Calculated properties

At the MS2 level, AlB2-type B2Ta shows a longitudinal sound speed of 6.92 km/s, a shear sound velocity of 4.08 km/s and a θD of 642 K. In experiments on it, the Debye temperature is 452 K (calorimetric, low temperature, acoustic modes only convention, low-temperature heat capacity).
At the revTPSS level, 1T-PtS2 (space group P-3m1, trigonal) (remark: it relaxed far from the starting structure) shows a cell length a of 3.535 Å and a length of lattice vector c of 6.997 Å. Measurements on it find a = 3.54, c = 5.02 Å (CdI2 type (C6)).
According to PBE, InPd2Ti (space group Fm-3m, cubic) has a cell length a of 6.455 Å. In experiments on InPd2Ti (Fm-3m), a = 6.365 Å.
According to optB86b-vdW, GeLi2Zn (space group F-43m, cubic) has an average volume per atom of 14.3 Å3/atom. In experiments on it, the volume is 14.28 Å³/atom (diffraction).
At the B3LYP level, NaCl-type LaSb shows an average volume per atom of 36.5 Å3/atom. Experiment gives it a volume of 34.17 Å³/atom (diffraction).
At the optB86b-vdW level, CoZr2 (space group I4/mcm, tetragonal) shows a cell length a of 6.287 Å and a length of lattice vector c of 5.452 Å. Experiment gives it a = 6.36, c = 5.514 Å (303 K, powder XRD).
At the r2SCAN level, hcp Ho (remark: 4f moments left out) shows a net spin moment of 0.59 μ_B/atom. When it is measured, the saturation moment per atom is 10.34 μB (extrapolated to 0 K).
At the revPBE level, Be4H2O9Si2 (space group Cmc2_1, orthorhombic) shows an average volume per atom of 9.5 Å3/atom. Experimentally, Be4H2O9Si2 (Cmc21) has a volume of 8.94 Å³/atom (diffraction).